Computed values

C54-titanium disilicide by optB88-vdW => volume 14.5 Å³/atom; vs expt.: volume = 14.14 Å³/atom (diffraction)
CsAu (caesium auride) [Pm$\bar{3}$m] by DFT (PBEsol) => volume 35.7 Å³/atom; vs expt.: volume = 38.71 Å³/atom (diffraction)
LaAgSb2 [P4/nmm], at 2 GPa by DFT (LDA) => volume 24.2 Å³/atom
3R-calcium disilicide [R$\bar{3}$m], +2.4% uniaxial strain along [1-100] by PET-OMat-S (machine-learned potential) => volume 23.0 Å³/atom; vs expt.: unstrained CaSi2 (P-3m1): volume = 22.25 Å³/atom (diffraction)
K4ZnAs2 [R-3m] by PBE+D3 => volume 36.3 Å³/atom; vs expt.: volume = 36.67 Å³/atom (293 K, diffraction)
wurtzite aluminium arsenide by DFT (PBE) => volume 23.5 Å³/atom; vs expt.: AlAs (F-43m): volume = 22.67 Å³/atom (diffraction)
ZnSr$_{2}$N$_{2}$ [I4/mmm], +2.25% biaxial strain in the (001) plane by vdW-DF-C09 => volume 19.0 Å³/atom; vs expt.: unstrained ZnSr2N2 (I4/mmm): volume = 19.24 Å³/atom (diffraction)
beta-tin germanium [I4$_{1}$/amd] by DFT (PBEsol) => volume 18.3 Å³/atom; vs expt.: Ge (Fd-3m): volume = 22.63 Å³/atom (298 K, diffraction)
CuAu-type In$_{0.5}$Ga$_{0.5}$P by DFT (LDA) => volume 22.0 Å³/atom
ordered Al$_{0.75}$Ga$_{0.25}$P [P$\bar{4}$3m] by GFN1-xTB (tight binding) => volume 21.6 Å³/atom
fcc iridium, at 7.5 GPa by GFN1-xTB (tight binding) => volume 14.7 Å³/atom; vs expt.: Ir (Fm-3m) at ambient pressure: volume = 14.15 Å³/atom (diffraction)
alpha-Ti [P63/mmc], -2.4% biaxial strain in the (0001) plane by DFT (r2SCAN) => volume 16.8 Å³/atom; vs expt.: unstrained Ti (P63/mmc): volume = 17.66 Å³/atom (diffraction)